Calculated properties

Ti2CaBaO6 (Pmm2) by evGW@r2SCAN => calculated band gap 5.02 eV
Ni2NpGe2 (P4/mmm), +1.5% uniaxial strain along [001], other dimensions held by HSE06 => calculated band gap 0.00 eV
C6H12AgN2O8 (P-1), +2.4% biaxial strain in the (001) plane by rVV10 => calculated band gap 0.00 eV
Mo3CrAl2C2 (P3m1), +4.5% shear strain between [1-100] and [11-20] by WC => calculated band gap 0.00 eV
ZnAu2SiSe4 (Pmn2_1), -3% uniaxial strain along [001] by HSE06 => calculated band gap 1.76 eV
Fe3CrTe4 (P-43m) by PBEsol+DMFT => calculated band gap 0.00 eV
phenacite-type Ge3N4, +1.2% shear strain between [1-100] and [11-20] by PBEsol => calculated band gap 1.98 eV
Fe5Mn2Ti (I4/mmm), at 10 GPa by r2SCAN (remark: doubtful) => calculated band gap 0.00 eV
Al6MoNb (P4/mmm), -3% uniaxial strain along [001] by HSEsol => calculated band gap 0.00 eV
Sc2S3 (Fddd) by LAK => calculated band gap 1.67 eV; vs observed: band gap 2.53 eV (powder, diffuse reflection spectroscopy)
Al4MgRh5 (P4/mmm) by HSE12s => calculated band gap 0.00 eV
Ga2Hf5B3 (R-3m), on the lattice of Hf5Ga2C3 by PBEsol => calculated band gap 0.00 eV
BiLuO4 (P2/c) by HSE06 => calculated band gap 1.89 eV
HfLaNO2 (Imma), at 2.5 GPa by HSE06@PBE => calculated band gap 3.52 eV; vs observed: HfLaNO2 (Pnma) at ambient pressure: band gap 3.35 eV
Ni7Fe6Mn (P4/mmm) by PBEsol => calculated band gap 0.00 eV
C12H30I4N2 (C2/m), at 6 GPa by HSE06 => calculated band gap 2.52 eV